Computed values

| Crystal | Space group | Functional | Result | experiment |
|---|---|---|---|---|
| orthorhombic AuLaS | Pnma, orthorhombic | DFT (PBE) | E_form -1.42 eV per atom | - |
| Pd2SeCl2 | Imm2 | hybrid DFT (HSE06) | calculated bandgap energy 0.00 eV | - |
| tetragonal Al2CaO4 | I-4, tetragonal | DFT (r2SCAN) | D_calc 2.75 g/cm³; energy above the lowest-energy combination of other phases 76 meV atom⁻¹; cohesive energy (E_coh) 6.20 eV per atom | Al2CaO4 (orthorhombic): density = 2.98 g/cm³ (single crystal) |
| orthorhombic Cu2Li7Si | Imma, orthorhombic | DFT (r2SCAN) | E_form -0.06 eV per atom | - |
| triclinic Nb2FeO6 | P1, triclinic | r2SCAN+U | E_form -2.64 eV per atom | - |
| pyrite-type MgTe2 | - | DFT (r2SCAN) | average volume per atom 29.6 Å^3/atom | volume = 28.89 Å³/atom (diffraction) |
| orthorhombic KTeO3 | Ima2, orthorhombic | DFT (r2SCAN) | D_calc 4.61 g/cm³; cohesive energy (E_coh) 3.74 eV per atom | - |
| hexagonal ZnLaNS | P63mc, hexagonal | r2SCAN+rVV10 | D_calc 5.41 g/cm³; energy above the lowest-energy combination of other phases -18 meV atom⁻¹; cohesive energy (E_coh) 4.87 eV per atom | - |
| cubic Ta2InSrO6 | Fm-3m, cubic | DFT (r2SCAN) | average volume per atom 13.1 Å^3/atom | - |
| RbLuW2O8 | Pccm | r2SCANh | calculated minimum direct band gap 5.51 eV; calculated band-gap energy (incl. SOC) 5.48 eV; D_calc 6.97 g/cm³; energy above the lowest-energy combination of other phases 26 meV atom⁻¹ | - |
| trigonal MnNiAc2O6 | P-3m1, trigonal | r2SCAN+U fit to orders | spin-wave bandwidth (total-energy mapping method) 204 meV; Weiss temperature θ from a fit to spin-configuration energies 365 K | - |
| RuRh4Ga5 | R-3m | DFT (r2SCAN) | magnetic moment per atom 0.00 Bohr magnetons per atom | - |